GeSe2 (P4_2/nmc, #137) by r²SCAN+rVV10 => calculated minimum vertical gap between the valence and conduction bands 0.67 eV [observed: GeSe2 (P21/c): band gap = 2.74 eV (at an unstated temperature)]
Tl2SnAs2Se6 (P-3, #147) by r²SCAN+rVV10 => calculated band gap 0.80 eV [observed: band gap = 1.08 eV (powder, diffuse reflectance)]
pyrochlore La2Hf2O7 (Fd-3m, #227) by DFT-r2SCAN => ρ 7.95 g/cm3, E_compound − E_competing phases -69 meV atom⁻¹, cohesive energy (E_coh) 7.54 eV per atom [observed: density = 7.84 g/cm³ (pyrochlore)]
(1 1 1)-oriented NbVB3 surface (Cmcm, #63) by DFT-r2SCAN => WF 4.46 eV
(10-11)-oriented SrBi2O6 surface (P-31m, #162) by DFT-r2SCAN => surface energy γ 0.78 J/m2
orthorhombic ZnSnN2 (Pna21) by DFT-r2SCAN => κL along the highest-κ direction at 300 K (r2SCAN, BTE) 46.81 W/m·K, r2SCAN isotope effect P = (κ_pure − κ_nat)/κ_nat on the lattice thermal conductivity at 300 K 16.5 %
RbZnBr3 (Cmc2_1, #36) by r²SCAN+rVV10 => ρ 4.04 g/cm3, E_compound − E_competing phases 9 meV atom⁻¹, cohesive energy (E_coh) 2.82 eV per atom
8H hexagonal BaMnO3 by r²SCAN+U => calculated band gap 2.29 eV
CuAl3As2Se2 (P-4m2, #115) by DFT-HSE06 => phonon thermal conductivity in the direction of highest conductivity at 300 K from HSE06 Boltzmann transport calculations 11.52 W/m·K
Sc5ZrN4 (C2/m), (001) surface by DFT-r2SCAN => surface energy γ 1.81 J/m2
4Hb-TaS2 (P6_3/mmc, #194) by r²SCAN+rVV10 => ρ 7.01 g/cm3, E_compound − E_competing phases -8 meV atom⁻¹, DOS at EF 0.41 per eV per atom [observed: TaS2 (trigonal): density = 7.16 g/cm³ (powder, x-ray diffraction)]
Ca4Nb2O9 (P-3c1) by DFT-r2SCAN => electronic dielectric permittivity εel (r2SCAN meta-GGA) 3.80
Ba2O(SeO4) (C2/m), gap: HSE06, wavelength: 589, thickness: 500 by an independent-particle absorption spectrum (r²SCAN, shifted to HSE06's gap) => calculated optical absorption edge minus bandgap 0.59 eV, refractive index at 589 nm 1.77, birefringence Δn at 589 nm 0.039
ordered Mg0.8Cd0.2Se (R3m, #160) by r²SCAN+rVV10 => mean atomic volume 26.5 Å³ per atom
boron subarsenide (B6As) by DFT-r2SCAN => κL along the highest-κ direction at 300 K (r2SCAN, BTE) 147.90 W/m·K
CsPd2Sb (P6_3/mmc, #194) by r²SCAN+rVV10 => ρ 6.71 g/cm3, E_compound − E_competing phases 66 meV atom⁻¹, cohesive energy (E_coh) 3.54 eV per atom, DOS at EF 0.71 per eV per atom